Computed values

Calculations on CuAu-ordered AlGaAs₂ in P4̄m2, #115 (ε_biax = +1.5% in the (110) plane) with r²SCAN yield an energy relative to the unstrained cell of 3.796 meV/atom and a mean in-plane stress, positive in tension of 1.741 GPa.

With GGA-PBE, we obtain for bcc indium a lattice constant a of 3.813 Å, a density of 6.877 g/cm³, a mean distance to the nearest neighbour of 3.302 Å and a shortest distance from In to another atom of 3.302 Å. When In (distorted ccp, I4/mmm) is measured, the density is 7.31 g/cm³.

Calculations on ThZr2O6 in C2/m with r²SCAN yield a lowest optical phonon at the zone centre (negative if imaginary) of 104.7 cm⁻¹, a mean electronic relative permittivity of 4.165 and a long-wavelength refractive index (mean over directions) of 2.041.

With GGA-PBE, we obtain for Mg₂SiO₄ (magnesium orthosilicate) in I4̄2d, #122 a theoretical band gap of 4.2 eV. In the lab, Mg2SiO4 (forsterite, Pnma) shows a band gap of 7.8 eV.

Calculations on WMoN2 in P3m1 (-4.5% biaxial strain in the (0001) plane) with PET-OMat-S (machine-learned potential) yield a volume of 10 Å³/atom.

Calculations on tetragonal rutile stannic oxide (under biaxial strain of +2.4% in the (110) plane, other dimensions fixed) with GGA-PBEsol (remark: without LO-TO splitting) yield a highest zone-center phonon of 684 cm-1. In experiments on unstrained SnO2 (P42/mnm), the highest zone-centre phonon is 781 cm⁻¹ (Raman).

Calculations on TiSn₃S₃Se₅ in Pm, #6 with PBE+D3(BJ) yield a formation energy of -0.6 eV/atom.

With PBE+U, we obtain for V3As2O8 in P-1 a largest spin moment on one atom of 2.670 μB.

Calculations on MgZn₂O₃ in Cmc2₁, #36 (ε_biax = +3% in the (001) plane) with mBJ yield a theoretical smallest direct gap of 3.181 eV. In experiments on MgZn2O3 (alloy, P63mc), the band gap is 3.99 eV (film, optical transmission).

Calculations on SnGe in P6₃mc, #186 with PET-MAD-S 1.6 (machine-learned potential) yield a transverse speed of sound in a polycrystal of 2.241 km/s and an elastic Debye temperature of 241.6 K.

With rev-vdW-DF2, we obtain for Pt₂ZnSn in F4̄3m, #216 (under 16 GPa pressure) (remark: without LO-TO splitting) a highest zone-center phonon of 180 cm-1.

With GGA-PBEsol, we obtain for TaNb3Se6 in Pm (+2% biaxial strain in the (001) plane, other dimensions held) a theoretical band gap of 0.0 eV.

With SCAN, we obtain for KNbO3 in Pm-3m a volume of 13 Å³/atom. Experiment gives KNbO3 (P4mm) a volume of 12.98 Å³/atom (diffraction).

With optB86b-vdW, we obtain for HfTa₂O₆ in P3̄m1, #164 a density of states within about 0.2 eV of the Fermi level of 0.331 states/eV per atom.

With rev-vdW-DF2, we obtain for InB₇N₈ in Amm2, #38 a volume of 10 Å³/atom.

With GGA-PBE, we obtain for NaLiSiH6 in F-43m a hole mass (harmonic mean over directions) of 0.663 m_e, a shear modulus (Hill average) of 20.71 GPa, a Young's modulus (Hill average) of 50.50 GPa, an elastic constant C11 of 55.76 GPa and an elastic constant C12 of 17.13 GPa.